* rutile (titanium(IV) oxide), (001) slab, 8.8 Å thick film: DFT-LDA E_vac − E_VBM 6.6 eV [experiment: ionisation energy 7.57 eV (single crystal, (001) face, UPS work function plus XPS valence-band edge)]
* In2O3 (space group Pbcn): r2SCAN meta-GGA atomic volume 12 Å3/atom [experiment: In2O3 (R-3c): volume 12.61 Å³/atom (diffraction)]
* silver antimony ditelluride (AgSbTe2) (space group R-3m), Mg_Ag defect, 1 out of 7: MACE-MPA-0 (machine-learned potential) ΔE_sub -1.1 eV
* SiGe (space group C2/m), N_Ge defect, 25% N doping, in-plane biaxial strain of -1%, (11-20) orientation (pseudocubic {110}): DFT (PBEsol) lattice parameter a 6.723 Å, unit-cell parameter b 3.822 Å, length of lattice vector c 6.716 Å
* (11-20)-oriented Mg3STe2 surface (space group P3m1), 8.7 Å thick film: DFT (PBEsol) conduction band minimum below the vacuum level 3.4 eV
* W3MoS4Se4 (space group P-6m2): GFN1-xTB (tight binding) calculated largest eigenvalue gap in the neighborhood of the Fermi level 1.156 eV, calculated energy gap between occupied and unoccupied states 1.156 eV
* Sn4Ge2PbSi (space group Pm): r2SCAN meta-GGA atomic volume 31 Å3/atom
* gallium aluminum oxide (GaAlO3) (space group R-3), (0001) slab, 8.9 Å thick film: HSE06@PBE calculated energy gap 5.2 eV [experiment: GaAlO3 (alloy, R-3c): band gap 6.45 eV (film, XPS energy-loss onset)]
* SnGeSi10 (space group Pm): GLLB-SC calculated energy gap 0.5 eV
* Zn4CdS4Se (space group Cm): DFT (PBEsol) atomic volume 21 Å3/atom
* (111)-oriented cubic dilithium sulfide surface, 9.9 Å thick film: TPSS (remark: doubtful: it includes the strain energy of another functional's geometry) surface energy 0.3 J/m^2
* TaSi2, (0001) film, about 11 Å thick: r²SCAN+SOC work function Φ 4.2 eV
* sodium rhenate(VII) (NaReO4) (space group C2/c), V_Na^× defect, 24-atom simulation cell, with respect to the elemental phases: LAK (remark: doubtful: it includes the strain energy of another functional's geometry) formation energy E_f 6.4 eV
* indium aluminum oxide (InAlO3) (space group C2/m), (100) slab, 12.6 Å thick film: DFT (PBE) E_vac − E_VBM 6.7 eV
* Li2AgAlN2 (space group Pmn21), (100) surface, 9.7 Å film: DFT-LDA (remark: doubtful: the cells may differ in a second way, such as a distortion that only some of them made, so their differences needn't come from the stated change) conduction band minimum below the vacuum level 2.0 eV
* rhombohedral antimony(III) iodide, 2D sheet, thickness 1 layer: HSE06 hybrid DFT conduction band minimum below the vacuum level 3.8 eV
* Sb2Se3 (space group Pnma): PBE+D3(BJ) lattice parameter a 11.68 Å, unit-cell parameter b 3.992 Å, length of lattice vector c 11.32 Å, density 6.043 g/cm^3, average nearest-neighbor distance 2.691 Å, mean spacing of neighbouring layers 5.840 Å [experiment: a = 11.741, b = 3.962, c = 11.585 Å (orthorhombic, 40 K, Pnma setting, powder XRD, on the paper's own axes), density 5.81 g/cm³ (300 K)]
* Ag5SnPbO6 (space group P312), neutral Pb interstitial, 26-atom cell: DFT (PBE) average DOS within approximately ±0.4 eV of the Fermi level 0.134 states/eV per atom
* hafnium zirconium titanium nitride (HfZrTiN3) (space group P3m1), Zr_Ti^× defect, +1.5% biaxial strain in the (0001) plane, 24-atom supercell: DFT (PBEsol) average DOS within approximately ±0.4 eV of the Fermi level 0.333 states/eV per atom
* CdZn3Se2Te2 (space group Cmm2): PBE+D3 heat of formation -0.5 eV/atom
* lanthanum zinc silicide (LaZn3Si2) (space group P6/mmm): revTPSS calculated energy gap 0.0 eV
* Cs-Rb-Au compound Cs3RbAu4 (space group Im-3m): r2SCAN meta-GGA heat of formation -0.4 eV/atom
* Au (space group Im-3m), (001) surface, 11.6 Å film: EAM (force field) surface energy 0.7 J/m^2 [experiment: Au (Fm-3m): mean surface energy 1.4 J/m² (solid-vapor)]
* Pd-Cd-Hg-Al compound Pd2CdHg3Al2 (space group Pm): r2SCAN meta-GGA average DOS within approximately ±0.4 eV of the Fermi level 0.320 states/eV per atom